With HSE06, we obtain for rhombohedral HgZn4Te5 (R3m, #160) (uniaxial strain ε = +1.5% along [1-100]) a lowest optical phonon at the zone centre (negative if imaginary) of 23.13 cm⁻¹. With r²SCAN, we obtain for cubic ScAuZnAl (F-43m, #216) a volume of 16.8 Å³ per atom. With r²SCAN, we obtain for tetragonal TiZnBi (I4/mmm, #139) a lattice constant a of 4.209 Å, a lattice constant c of 13.82 Å, a density of 8.745 g/cm³ and a mean distance to the nearest neighbour of 2.836 Å. With rMS-RPBEl, we obtain for Cs2Ag2ZnHgSe4 (C222) an energy of formation of -0.56 eV per atom. Calculations on trigonal K2PbF6 (potassium hexafluoroplumbate) (P-3m1, #164) with HISS yield a highest zone-centre vibration of the computed cell of 560.2 cm⁻¹. Calculations on La2InCu (Fm-3m) with BEEF-vdW yield a bulk modulus of 47 GPa. Calculations on orthorhombic CuAsTe (Pmn2_1, #31) with PBEsol yield a bulk modulus of 80 GPa. With r²SCAN, we obtain for orthorhombic CaCdZn2S4 (Amm2, #38) (uniaxial strain ε = +1.5% along [100]) a volume of 23.7 Å³ per atom. Calculations on orthorhombic RbBeCl3 (Cmc2_1, #36) with r²SCAN yield an energy of formation of -1.95 eV per atom. With GFN1-xTB (tight binding), we obtain for In2GaAl2P5 (R3m) a shear modulus (Hill average) of 31.49 GPa, a Young's modulus (Hill average) of 82.12 GPa, an elastic constant C11 of 115.3 GPa, an elastic constant C12 of 48.14 GPa, an elastic constant C13 of 42.67 GPa and an elastic constant C33 of 131.5 GPa. Calculations on tetragonal Ag2HgGeS4 (I-42m, #121) with BLYP+D3(BJ) yield an energy of formation of -0.36 eV per atom. With r2SCAN+rVV10, we obtain for zinc blende cadmium sulfide a volume of 25.0 Å³ per atom. In the lab, it shows a volume of 24.81 Å³/atom (diffraction). With r2SCAN+SOC, we obtain for tetragonal IrAgCu2 (P4/mmm, #123) a volume of 13.7 Å³ per atom. Calculations on hexagonal Ti2CAs (P6_3/mmc, #194) with LAK yield an energy of formation of -0.90 eV per atom. With HSE06, we obtain for rhombohedral YNaSTe (R3m, #160) (remark: without LO-TO splitting) a top optical phonon of 255 cm⁻¹. With rev-vdW-DF2, we obtain for tetragonal SrAuIn2Ge (I4mm, #107) an energy of formation of -0.48 eV per atom. With PBEsol, we obtain for rhombohedral BaMgTe2 (R-3m, #166) a mean electron mass of 0.38 electron masses. Calculations on PtCoO2 (R-3m) (at 15 GPa) with LDA yield a density of states within about 0.2 eV of the Fermi level of 0.127 states/eV per atom. Calculations on tetragonal CaRhGeSi2 (I4mm, #107) with PBEsol yield a lowest optical phonon at the zone centre (negative if imaginary) of 114.9 cm⁻¹, a resistivity from phonons at 300 K (in the basal plane) of 37.77 μΩ cm, a resistivity from phonons at 300 K (along c) of 32.53 μΩ cm, an electron-phonon coupling constant λ of 0.597 and an electrons' mean free path at 300 K of 5.106 nm. Calculations on tetragonal MgAu2O4 (I4_1/a, #88) with TASK yield a hole mass (harmonic mean over directions) of 0.910 m_e. Calculations on orthorhombic CoNi2CuAl4 (Pmmm, #47) with SevenNet-l3i5 (machine-learned potential) (remark: without LO-TO splitting) yield a top optical phonon of 350 cm⁻¹. With RPA@r2SCAN, we obtain for PdSi2 (Fm-3m) an energy of formation of -0.10 eV per atom. Calculations on rhombohedral YSc2Ga2N5 (R-3m, #166) with PBEsol (remark: doubtful) yield a mean lattice thermal conductivity at 300 K of 5.256 W/(m K), a lattice thermal conductivity along the c axis at 300 K of 3.280 W/(m K) and a mean lattice thermal conductivity at 300 K with a single isotope of each element of 5.273 W/(m K). With PBEsol, we obtain for tetragonal MoAg2Cu (I4/mmm, #139) a density of 10.35 g/cm³, a mean distance to the nearest neighbour of 2.756 Å, a lattice constant a of 3.968 Å, a lattice constant c of 7.649 Å and a mean distance from the Ag site to its 12 nearest neighbours of 2.772 Å.